crystal & symmetry & method & remark & formation energy from the elements [eV atom⁻¹] & observed \\
\hline
Pr$_3$Mn$_2$Sb$_3$O$_{14}$ & R$\bar{3}$m & PBE+U & - & -2.69 & - \\
WZr$_2$SnS$_8$ & C2/m & PET-OMAD-S (machine-learned potential) & - & -0.98 & - \\
In$_2$Ga$_3$Al$_3$N$_8$ & Pm & DFT (LDA) & doubtful: it includes the strain energy of another functional's geometry & -0.87 & - \\
WC-type NbN & P-6m2 & DFT-PBE & doubtful: it includes the strain energy of another functional's geometry & -1.17 & NbN (phase not stated): formation enthalpy = -237.7 kJ/mol (298 K) \\
HfNbTiN3 & P3m1 & DFT-PBEsol & - & -1.71 & - \\
Al$_4$PAs$_3$ & Cm & DFT-PBE & - & -0.52 & - \\
Fe$_3$CoNi$_8$ & P2/m & DFT-PBE & doubtful: it includes the strain energy of another functional's geometry & -0.03 & - \\
ScTaPd$_2$Pb$_2$ & R3m & DFT-PBE & - & -0.28 & - \\
ZrTiO$_4$ & Cmmm & DFT-PBEsol & - & -3.28 & ZrTiO4 (orthorhombic alpha-PbO2 type, disordered, Pbcn): formation enthalpy = -2015 kJ/mol, or -3.481 eV/atom (powder, 298 K, oxide-melt solution calorimetry with tabulated oxide enthalpies) \\
Ti3Ta2Ru4Cu & P4mm & RPBE & doubtful: it includes the strain energy of another functional's geometry & -0.42 & - \\
TaAs & Fm$\bar{3}$m & DFT-PBE & - & 0.03 & - \\
Ge2BiSbTe5 & R3m & rev-vdW-DF2 & - & -0.12 & - \\
BaSrZrPbO6 & Pmm2 & DFT-PBEsol & doubtful: it includes the strain energy of another functional's geometry & -2.58 & - \\
Ni$_4$TiGeO$_8$ & F$\bar{4}$3m & RPBE & not the ground state; doubtful: it includes the strain energy of another functional's geometry & -1.22 & - \\
ZnLaScO$_4$ & I4mm & SevenNet-l3i5 (machine-learned potential) & - & -2.56 & - \\
CaSnZnO3 & P4mm & DFT-r2SCAN & doubtful: it includes the strain energy of another functional's geometry & -1.83 & - \\
PdPtNi$_2$ & P4mm & MACE-MPA-0 (machine-learned potential) & - & -0.02 & - \\
InGa$_3$N$_4$ & Pm$\bar{3}$m & SevenNet-0 (machine-learned potential) & - & 0.07 & - \\
NbVMo$_2$S$_8$ & P$\bar{6}$m2 & rVV10 & - & -1.01 & - \\
FePtNi6 & Cmcm & PET-OMat-S (machine-learned potential) & - & -0.07 & - \\
Hf$_2$ZrSiO$_8$ & Pmm2 & SevenNet-l3i5 (machine-learned potential) & - & -2.95 & - \\
Mn$_2$Fe$_3$Pt$_3$ & Pmm2 & PET-OMat-S (machine-learned potential) & - & -0.12 & - \\
FeCoNi2 & R3m & MACE-MPA-0 (machine-learned potential) & - & 0.06 & - \\
BaSrRu$_2$O$_6$ & P4/mmm & SevenNet-0 (machine-learned potential) & - & -1.76 & - \\